With r2SCAN, we obtain for MgSn2Pb3S6 (space group C2/m) an aggregate shear-wave velocity VS of 1.821 km/s and a θD from the mean sound velocity of 207.9 K.

With PBEsol, we obtain for MgZr4In5 (space group P4/mmm) an electronic density of states near the Fermi level (within about 0.2 eV) of 0.580 states/eV per atom.

With r2SCAN+rVV10, we obtain for C2ClNO (space group P-1) a me* of 3.17 m_0.

Calculations on Bi3Se3O2 (space group I4/mmm) (at 6 GPa) with HSE06+D3(BJ) yield a calculated minimum direct band gap of 0.678 eV.

With r2SCAN, we obtain for AuCN (space group P6mm) a me* of 0.27 m_0.

Calculations on Zn2TaTi3C2 (space group P3m1) with HISS+SOC yield a volume per atom of 13.7 A^3/atom.

Calculations on In2Te3 (space group Imm2) with BEEF-vdW yield a ΔEf of -0.31 eV per atom. Experiment gives In2Te3 (F-43m) a formation enthalpy of -47 kcal/mol (298 K).

With PBEsol, we obtain for Cu3Ti2 (space group Cmcm) (+3% shear strain between [001] and [100]) a net spin moment of 0.19 μB/atom.

With PBEsol, we obtain for Sn3SeTe2 (space group P-3m1) (+1% uniaxial strain along [0001]) (remark: without LO-TO splitting) a highest-frequency Γ mode without LO–TO splitting of 142 cm-1.

Calculations on YNi2 (space group Fd-3m) with PBEsol yield a lowest Γ-point phonon frequency excluding acoustic modes (imaginary reported as negative) of 131.4 cm-1.

With GW (G₀W₀@r2SCAN), we obtain for B-Ta2O5 (space group C2/c) (+1.5% biaxial strain in the (001) plane, other dimensions held) a calculated band gap of 4.51 eV. In the lab, unstrained Ta2O5 (phase not stated) shows a band gap of 3.85 eV (crystalline).

Calculations on C12H12Br4CuN2 (space group P-1) (at 4 GPa) with r2SCAN+D3(BJ) yield an electronic density of states near the Fermi level (within about 0.4 eV) of 0.080 states/eV per atom.

Calculations on C6F4I2 (space group P21/c) (-1% biaxial strain in the (001) plane) with HSE06+D3 yield a calculated minimum direct band gap of 4.054 eV.

With PET-MAD-S 1.6 (machine-learned potential), we obtain for Ge2AsP (space group Amm2) a ΔEf of 0.10 eV per atom.

With SCAN, we obtain for InNi3 (space group I4/mmm) (remark: doubtful: it includes the strain energy of another functional's geometry) a ΔEf of 0.00 eV per atom. Measurements on InNi3 (P63/mmc) find a formation enthalpy of -46.93 kJ/mol, or -0.1216 eV/atom (298.15 K, experimental value quoted from Schmid).

Calculations on Ag4Co3Sr2 (space group Fmmm) with HSE12 (remark: not the ground state) yield a net spin moment of 0.55 μB/atom.

Calculations on Cu4KS3 (space group P4/mmm) (+2% biaxial strain in the (001) plane, other dimensions held) with HSE03 yield a calculated band gap of 0.00 eV. As measured, unstrained Cu4KS3 (P4/mmm) has a band gap of 0 eV (metallic, no gap).

With PBEsol, we obtain for NbTaCN (space group R-3m) (+2.4% uniaxial strain along [0001]) a volume per atom of 10.9 A^3/atom.

Calculations on Y5O7 (space group C2/m) (+4.5% uniaxial strain along [010]) with r2SCAN+SOC yield an electronic density of states near the Fermi level (within about 0.4 eV) of 0.168 states/eV per atom.

With PBEsol, we obtain for Sc2N3 (space group P-3m1) a ΔEf of -0.61 eV per atom.

With PBEsol, we obtain for AlNbF3 (space group Pm-3m) a ΔEf of -1.46 eV per atom.

Calculations on GeS3 (space group P21/m) with r2SCAN+rVV10 yield a volume per atom of 21.7 A^3/atom.

Calculations on a sheet of NpI3 with HSE06 yield an IP of 5.85 eV.

With r2SCAN, we obtain for In2Sc2YN5 (space group R3m) (+1.5% uniaxial strain along [0001]) a volume per atom of 12.7 A^3/atom.

With GLLB-SC, we obtain for K2LiGaF6 (space group Fm-3m) a me* of 0.83 m_0.

Calculations on cuprite (Cu2O) (+6.75% shear strain between [110] and [001]) with r2SCAN yield a harmonic mean of the directional hole effective masses of 0.412 m_0, an energy relative to the unstrained structure of 1.260 meV atom⁻¹ and a shear stress component of 0.497 GPa. In experiments on unstrained Cu2O (Pn-3m), the hole mass is 0.58 m_e (cyclotron resonance).

With PET-OMat-S (machine-learned potential), we obtain for Sn4S6SeTe (space group R3m) an arithmetic mean of the Voigt and Reuss shear moduli of 23.07 GPa, an aggregate Young's modulus Y (VRH) of 56.86 GPa, a C11 of 67.36 GPa, a C12 of 17.29 GPa, a C13 of 17.47 GPa and a C33 of 80.29 GPa.

With HSE06, we obtain for Nb3TaAs4Se4 (space group C2) a calculated band gap of 0.00 eV.

With vdW-DF2, we obtain for AlV2C MAX phase (space group P63/mmc) (-0.8% biaxial strain in the (11-20) plane) a volume per atom of 12.4 A^3/atom.

With LDA, we obtain for MoCo4Nb (space group C2/m) an electronic density of states near the Fermi level (within about 0.2 eV) of 1.486 states/eV per atom, a spin polarization ratio near the Fermi energy of -35.85 % and a largest on-site spin moment of 0.625 μB.

Calculations on Zn3Be2S5 (space group R3m) (+1.2% uniaxial strain along [0001]) with PET-OMAD-S+D3(BJ) (machine-learned potential) yield a volume per atom of 16.8 A^3/atom.

With evGW0@r2SCAN, we obtain for C14H14Cl2N2OZn (space group P-1) a calculated minimum direct band gap of 4.313 eV.